DFT results

crystal  space group  case  method  remark  result  observed
N2SeS2O2  C2/c, monoclinic  at 2 GPa  PET-OMat-S+D3(BJ) (machine-learned potential)  -  lowest Γ-point phonon frequency excluding acoustic modes (imaginary reported as negative) 73.84 1/cm  -
Al3GaS3Se3  R3  -  DFT-HSE06  -  V/N 19.0 Å3/atom  -
KCaP  P4/nmm, tetragonal  -  DFT-r2SCAN  -  V/N 31.4 Å3/atom  -
B4N3P  Pm, monoclinic  -  DFT-r2SCAN  -  density 3.294 g/cm^3; average nearest-neighbor distance 1.627 Å; a-axis length 4.540 Å; unit cell dimension b 2.713 Å; unit-cell edge length c 4.757 Å; conventional unit cell angle β 90.14 °  -
SrTiSb  I4/mmm, tetragonal  -  DFT-HSE06  -  V/N 27.6 Å3/atom  -
Gd3GaC  Pm-3m, cubic  -  HSE03  -  magnetic moment 4.24 μB per atom  -
Rb2NiBr5  I4mm, tetragonal  on the lattice of Cs2NiBr5  SevenNet-l3i5 (machine-learned potential)  without LO-TO splitting  highest-frequency Γ mode without LO–TO splitting 216 1/cm  -
Ba3Lu4O9  R3, rhombohedral  -  rVV10  -  theoretical VBM–CBM gap 3.21 eV  band gap 5.64 eV (powder, diffuse reflectance)
ordered AgScS1.5Se0.5  C2, monoclinic  -1% biaxial strain in the (001) plane  DFT-PBEsol  -  V/N 23.9 Å3/atom  -
ordered Ge0.25Si0.75  R3m, rhombohedral  -  PET-OMAD-S (machine-learned potential)  -  lowest Γ-point phonon frequency excluding acoustic modes (imaginary reported as negative) 65.59 1/cm  -
stannite Ag2CdSnSe4  -  +1.5% biaxial strain in the (110) plane  DFT-r2SCAN  -  a-axis length 6.008 Å; unit-cell edge length c 12.61 Å; density 5.567 g/cm^3; average nearest-neighbor distance 2.606 Å; shortest Cd–neighbor distance in the first coordination shell 2.679 Å; maximum first-shell Cd–neighbour separation r_max 2.701 Å  unstrained Ag2CdSnSe4 (orthorhombic, Cmc21): density 5.821 g/cm³ (calculated from X-ray cell)
InAl2N3  I-4m2  +3% uniaxial strain along [110]  DFT-r2SCAN  -  total energy per atom referenced to zero strain 5.580 meV/atom; uniaxial stress σ (positive in tension) 5.313 GPa  -